compound & space group & system & method & remark & result & observed \\
\hline
strontium aluminum tin oxide SrAl₂SnO₆ & I4̄2m & - & SevenNet-0 (machine-learned potential) & - & lowest optical phonon at the zone centre (negative if imaginary) -205.3 cm⁻¹ & - \\
CrNiSe2 & P-3m1 & at 2.5 GPa & GGA-PBEsol & - & net moment 0.6 μB per atom & - \\
RbO4Cl & F-43m & - & PBE+D3(BJ) & - & calculated band gap 5.3 eV & - \\
titanium tungsten carbide TiWC & P3m1 & - & GGA-PBEsol & - & resistivity times mean free path, ρλ (mean over directions) 43.86 10⁻¹⁶ Ω m²; resistivity times mean free path, ρλ (in the basal plane) 49.45 10⁻¹⁶ Ω m²; resistivity times mean free path, ρλ (along c) 35.77 10⁻¹⁶ Ω m²; Poisson's ratio (Hill average) 0.291; longitudinal speed of sound in a polycrystal 6.215 km/s; transverse speed of sound in a polycrystal 3.377 km/s & - \\
wurtzite gallium nitride & - & - & GGA-PBEsol & - & shear modulus (Hill average) 106.9 GPa; Young's modulus (Hill average) 270.7 GPa; elastic constant C11 351.4 GPa; elastic constant C12 135.9 GPa; elastic constant C13 95.45 GPa & shear modulus 121 GPa (wurtzite, single crystal, indentation), Young's modulus 287 GPa (wurtzite), C11 360.7 GPa (wurtzite, 0 K, antenna-transmission acoustic resonance), C12 145 GPa (wurtzite), C13 92 GPa (wurtzite, single crystal, 303 K, resonant ultrasound spectroscopy with laser-Doppler interferometry) \\
Ga₃P₃H₂ & - & nanosheet & r2SCAN meta-GGA & doubtful & ionization potential 3.6 eV & - \\
PtNi3Si4 & Pm & - & PET-OMat-S (machine-learned potential) & - & energy of formation -0.5 eV per atom & - \\
wurtzite AlN & P63mc & - & GGA-PBEsol & - & calculated band gap 4.1 eV & band gap 6.2 eV (wurtzite, 298 K) \\
Au4SnSb & R3 & - & PET-MAD-S 1.6 (machine-learned potential) & without LO-TO splitting & top optical phonon 160 cm⁻¹ & - \\
barium titanium tin oxide BaTi₂SnO₆ & Fm3̄m & - & RPBE & doubtful: it includes the strain energy of another functional's geometry & energy of formation -2.4 eV per atom & - \\
Co₃GeSnS₂ & R3̄m & -1.5% (0001) biaxial strain & HSEsol & - & largest spin moment on one atom 0.500 μB & - \\
WTa₇ intermetallic & P2/m & - & GGA-PBE & - & calculated band gap 0.0 eV & - \\